When monoclinic lanthanum lutetium oxide (C2/m) (ε_[100] = -1%, uniaxial) is calculated with DFT-r2SCAN, the hole effective mass (harmonic mean over directions) is 2.286 mₑ, the elastic strain energy is 0.553 meV atom⁻¹ and the uniaxial stress σ (positive in tension) is -0.989 GPa.

When cubic TaNiSi (F$\bar{4}$3m) is calculated with DFT-PBE, the lowest zone-center optical phonon frequency (negative if imaginary) is 229.1 cm^-1.

We ran CHGNet 0.3.0 (machine-learned potential) on hexagonal trivanadium tetrasulfide (P6$_3$/m) (ε_[11$\bar{2}$0] = +0.8%, uniaxial) and found that its volume is 16.7 Å^3/atom. As measured, unstrained V3S4 (P63/m) has a volume of 16.99 Å³/atom (295 K, diffraction).

When CdZnS2 (Pmn21) is calculated with WC, the theoretical energy gap is 1.34 eV.

We ran SevenNet-0 (machine-learned potential) on orthorhombic TiNiGe$_2$ (Pmn2$_1$) (ε_[100] = -1.5%, uniaxial) (remark: doubtful: it relaxed to a cell whose proportions differ from the given one's by over 8%) and found that its volume is 14.8 Å^3/atom.

When trigonal SnSi$_5$ (P3m1) is calculated with DFT-PBEsol, the length of lattice vector a is 3.966 Å, the unit-cell edge length c is 9.769 Å, the ρ is 3.233 g/cm³ and the mean nearest-neighbour distance is 2.384 Å.

When tetragonal Sr$_3$Hf$_2$ZrO$_9$ (P4/mmm) ((001)-plane biaxial strain: +3%, cell clamped out of plane) is calculated with SevenNet-l3i5 (machine-learned potential), the elastic strain energy is 30.09 meV atom⁻¹ and the average in-plane stress (tensile positive) is 10.36 GPa.

When triclinic CuFePt$_2$F$_{12}$ (P$\bar{1}$) (under uniaxial strain of -2.25% in the [100] direction, other dimensions fixed) is calculated with AM05, the net magnetization is 0.31 Bohr magnetons per atom.

We ran DFT-PBE on Al2GaInSb4 (P-4m2) and found that its lowest zone-center optical phonon frequency (negative if imaginary) is 41.75 cm^-1.

We ran DFT-r2SCAN on tetragonal NaBiZr$_2$O$_6$ (P4mm) and found that its volume is 14.4 Å^3/atom.

When tetragonal PbSnO$_2$Te (I4mm) is calculated with DFT-PBEsol, the DOS near E$_F$ (about ±0.2 eV) is 0.297 states/eV per atom.

When tetragonal HfTiAg (I4mm) is calculated with DFT (LDA), the DOS near E$_F$ (about ±0.2 eV) is 0.523 states/eV per atom and the mean Fermi speed is 3.984 10⁵ m/s.

When fluorite-type copper dialuminide (Fm$\bar{3}$m) is calculated with PET-MAD-S 1.6 (machine-learned potential), the volume is 15.9 Å^3/atom. Experiment gives CuAl2 (I4/mcm) a volume of 14.96 Å³/atom (diffraction).

We ran vdW-DF-C09 on LiH2N (Fddd) and found that its E$_{form}$ is -0.67 eV atom⁻¹. Measurements on LiH2N (I-4) find a formation enthalpy of -179.5 kJ/mol, or -0.4651 eV/atom (powder, 298.15 K, National Bureau of Standards selected thermochemical value).

We ran PET-MAD-S 1.6 (machine-learned potential) on NiAs-type PtSb and found that its volume is 20.9 Å^3/atom. As measured, it has a volume of 20.10 Å³/atom (diffraction).

When NdGa3 (Pm-3m) (-1.6% biaxial strain in the (001) plane) is calculated with DFT-PBEsol, the ρ is 7.784 g/cm³, the mean nearest-neighbour distance is 2.962 Å, the shortest Ga–X distance (X in the first shell) is 2.962 Å, the largest Ga–ligand distance in the first coordination shell is 3.000 Å and the strain along the (001) plane normal is 0.950 %.

We ran MEAM (force field) on tetragonal MnFeNi$_6$ (P4/mmm) (ε$_{biax}$ = -0.8% in the (001) plane) and found that its volume is 11.2 Å^3/atom.

When β-TaNO (ε_[001] = -1.2%, uniaxial) is calculated with DFT-r2SCAN, the length of lattice vector a is 4.988 Å, the unit cell dimension b is 5.061 Å, the unit-cell edge length c is 5.133 Å, the ρ is 10.96 g/cm³, the mean nearest-neighbour distance is 2.028 Å and the shortest Ta–X distance (X in the first shell) is 2.016 Å. In the lab, TaNO (P21/c) shows a = 4.968, b = 5.037, c = 5.185 Å (powder, on the paper's own axes).

When tetragonal Sr$_2$NbTiO$_6$ (P4/mmm) (at a pressure of 2 GPa) is calculated with WC, the DOS near E$_F$ (about ±0.2 eV) is 0.184 states/eV per atom.

When orthorhombic ordered Sr$_{0.75}$Ca$_{0.25}$Se (Cmmm) (ε$_{biax}$ = -1.6% in the (001) plane) is calculated with DFT-PBE, the lowest zone-center optical phonon frequency (negative if imaginary) is 65.76 cm^-1.

When trigonal Hf$_3$S$_5$Se (P3m1) is calculated with PBE+D3(BJ), the hole effective mass (harmonic mean over directions) is 0.299 mₑ.

We ran optB86b-vdW on orthorhombic RbThCuS$_3$ (Cmcm) and found that its theoretical energy gap is 2.03 eV.

When hexagonal MgCd$_2$Se$_3$ (P6$_3$mc) is calculated with DFT-PBE, the ρ is 4.662 g/cm³, the mean nearest-neighbour distance is 2.641 Å, the length of lattice vector a is 4.344 Å, the unit-cell edge length c is 21.19 Å and the avg. NN distance at the Se site (4 neighbors) is 2.657 Å.

When Cu3SbSe4 (I-42m) (+3% shear strain between [110] and [001]) is calculated with DFT-PBE, the DOS near E$_F$ (about ±0.2 eV) is 0.376 states/eV per atom, the elastic strain energy is 1.881 meV atom⁻¹ and the shearing stress (τ) is 0.837 GPa.